Simulation summary

Crystal	Space group	System	expt.	Method	Remark	Result
Mn2PI	R-3m	-	-	GGA-PBE	-	calculated band gap 0.43 eV
ordered BaZr₀.₅Ti₀.₅O₃	No. 123	+2% biaxial strain in the (001) plane	-	GGA-PBE	doubtful	hole mass (harmonic mean over directions) 1.337 m_e
L10 NiFe	No. 123	-1.5% uniaxial strain along [001]	-	GGA-PBE	without LO-TO splitting	highest zone-center phonon 293 cm⁻¹
rock-salt barium monosulfide	No. 225	-	band gap 4.0 eV	GW (G0W0 from PBE)	-	calculated band gap 3.51 eV
ordered Ge₀.₂₅Sn₀.₇₅S₁.₂₅Se₀.₇₅	No. 6	-0.8% biaxial strain in the (001) plane	-	LDA	-	hole mass (harmonic mean over directions) 0.623 m_e
RbPbI₂Br	No. 123	at 2 GPa	-	SCAN	-	hole mass (harmonic mean over directions) 0.102 m_e
sodium lanthanum zirconium oxide (NaLaZr₂O₆)	No. 44	-	-	GGA-PBEsol	-	formation energy -3.28 eV per atom
ordered ZnS₀.₅Te₀.₅	No. 156	+1.12% shear strain between [1-100] and [11-20]	-	GGA-PBE	-	hole mass (harmonic mean over directions) 0.237 m_e; energy relative to the unstrained cell 0.244 meV/atom; shear stress 0.288 GPa
InBNAs	Cm	-	-	PET-OMat-S (machine-learned potential)	doubtful: it includes the strain energy of another functional's geometry	formation energy 0.39 eV per atom
rubidium iridium gold carbide (Rb₄IrAuC₄)	No. 164	-	-	optB88-vdW	-	formation energy 0.05 eV per atom
ordered W₀.₅Mo₁.₅N	No. 44	+3% biaxial strain in the (001) plane	-	GGA-PBE	-	density of states within about 0.2 eV of the Fermi level 0.674 states/eV per atom; energy relative to the unstrained cell 22.86 meV/atom; mean in-plane stress, positive in tension 9.361 GPa
NaCu₂ intermetallic	No. 227	-	-	PET-OMat-S (machine-learned potential)	-	longitudinal speed of sound in a polycrystal 4.268 km/s; transverse speed of sound in a polycrystal 2.310 km/s; elastic Debye temperature 306.6 K
dimanganese arsenide (Mn₂As)	No. 129	-	Mn2As (Cu2Sb (C38) type, P4/nmm): ordered moment 3.7 μB (for Mn, 298 K, A site, neutron diffraction)	RPBE	-	density of states within about 0.4 eV of the Fermi level 0.881 states/eV per atom; largest spin moment on one atom 2.473 μB
GeHfO₄	No. 11	-	-	GGA-PBEsol	doubtful	hole mass (harmonic mean over directions) 3.640 m_e
hafnium zirconium nitride (Hf₂Zr₂N₃)	No. 160	-0.8% biaxial strain in the (0001) plane	-	PET-OMat-S (machine-learned potential)	-	volume 13.5 Å³ per atom
NdGeSi	No. 74	-4.5% biaxial strain in the (001) plane, other dimensions held	-	r²SCAN	-	magnetic moment 1.10 μB per atom
Pb2CoAs2O8	C2/m	-	-	PBE+U	-	magnetic moment 0.00 μB per atom
cobalt nickel silicide (CoNi₃Si₄)	No. 26	+1.6% biaxial strain in the (001) plane	-	GGA-PBE	-	density of states within about 0.4 eV of the Fermi level 0.315 states/eV per atom; energy relative to the unstrained cell 3.873 meV/atom; mean in-plane stress, positive in tension 3.218 GPa
cubic BaFeO₃	-	-	-	GGA-PBE	-	density of states within about 0.2 eV of the Fermi level 0.222 states/eV per atom; spin polarisation near the Fermi level -4.50 %; largest spin moment on one atom 3.017 μB
silicon(IV) oxide (SiO₂)	No. 152	+2.4% biaxial strain in the (0001) plane	-	GGA-PBEsol	-	energy relative to the unstrained cell 3.410 meV/atom; mean in-plane stress, positive in tension 1.685 GPa
titanium monosilicide (TiSi)	No. 65	+0.8% biaxial strain in the (010) plane	unstrained TiSi (Pnma): band gap 0 eV (metallic, no gap)	GGA-PBEsol	-	calculated band gap 0.00 eV
PbZrO3	P4mm	-2% biaxial strain in the (001) plane	-	r²SCAN+rVV10	-	calculated band gap 2.52 eV
Ti₂Ni intermetallic	No. 227	-1.2% uniaxial strain along [001]	-	PET-MAD-S 1.6 (machine-learned potential)	-	energy relative to the unstrained cell 0.589 meV/atom; uniaxial stress, positive in tension -1.004 GPa
Pt4SiGe3	Pm	-	-	GGA-PBE	-	volume 18.4 Å³ per atom
Ga₄As₃N	No. 215	-	-	GGA-PBE	-	density 5.304 g/cm³; mean distance to the nearest neighbour 2.234 Å; lattice constant a 5.452 Å; mean distance from the N site to its 4 nearest neighbours 2.099 Å
CdSSe4	Pmn21	-	-	GGA-PBEsol	-	volume 32.6 Å³ per atom
FeSi-type RuGe	-	at 1.5 GPa	RuGe (B20 cubic, P213) at ambient pressure: band gap 0.15 eV (ceramic, electrical resistivity)	PBE0@PBE	doubtful: the step to a band edge, which was taken from another method's bands, may not hold here	calculated smallest direct gap 0.870 eV
AgCd2InSe4	Cm	-	-	MACE-MPA-0 (machine-learned potential)	-	formation energy -0.52 eV per atom
magnesium metasilicate (MgSiO₃)	No. 155	-	MgSiO3 (phase not stated): density 3.19 g/cm³ (monoclinic)	GGA-PBEsol	-	density 3.824 g/cm³; mean distance to the nearest neighbour 1.843 Å; lattice constant a 4.858 Å; lattice constant c 12.80 Å; mean distance from the Si site to its 6 nearest neighbours 1.821 Å
cadmium zinc mercury telluride (Cd₄ZnHgTe₆)	No. 6	+0.75% uniaxial strain along [010]	-	GGA-PBEsol	-	electron effective mass 0.04 electron masses
CuPt-ordered GaAs₀.₅Sb₀.₅	No. 160	-	-	GGA-PBE	doubtful	density 5.191 g/cm³
natisite-type lithium titanosilicate	-	-0.75% biaxial strain in the (001) plane	-	GGA-PBE	-	volume 10.5 Å³ per atom